Calculated properties

PBE predicts that CuPt-ordered In0.5Ga0.5Sb (remark: doubtful: it includes the strain energy of another functional's geometry) has a heat of formation of -0.12 eV per atom.

PBE+D3 gives AlP3O9 (Cc) (remark: doubtful: it includes the strain energy of another functional's geometry) a heat of formation of -2.30 eV per atom.

LAK predicts that rhombohedral YLuScAlO6 (R3, no. 146) (remark: doubtful: it includes the strain energy of another functional's geometry) has a heat of formation of -3.64 eV per atom.

LDA gives spinel cadmium gallate (Fd-3m, no. 227) a heat of formation of -2.01 eV per atom. In the lab, it shows a formation enthalpy of -324.1 kcal/mol (298 K).

PBE+D3(BJ) predicts that WMoSe2Te2 (Pm) has a heat of formation of -0.32 eV per atom.

PET-OMAD-S (machine-learned potential) gives cubic Ca4SiIBr3 (P-43m, no. 215) a heat of formation of -1.23 eV per atom.

PBE predicts that MnP-type platinum monogermanide has a heat of formation of -0.47 eV per atom. In the lab, it shows a formation enthalpy of -90.79 kJ/mol, or -0.4705 eV/atom (direct synthesis calorimetry).

LDA predicts that LaRhGe3 (I4mm) (remark: doubtful: it includes the strain energy of another functional's geometry) has a heat of formation of -0.80 eV per atom.

PBEsol gives cubic SnOS (P213, no. 198) a heat of formation of -0.89 eV per atom.

MACE-MPA-0 (machine-learned potential) predicts that tetragonal ordered PbS0.4Se0.6 (I4/mmm, no. 139) has a heat of formation of -0.56 eV per atom.

PBE predicts that hexagonal MoPb2 intermetallic (P6422, no. 181) (remark: doubtful: it includes the strain energy of another functional's geometry) has a heat of formation of 0.74 eV per atom.

PBE predicts that monoclinic Zn2GeSiN4 (Pc, no. 7) has a heat of formation of -0.45 eV per atom.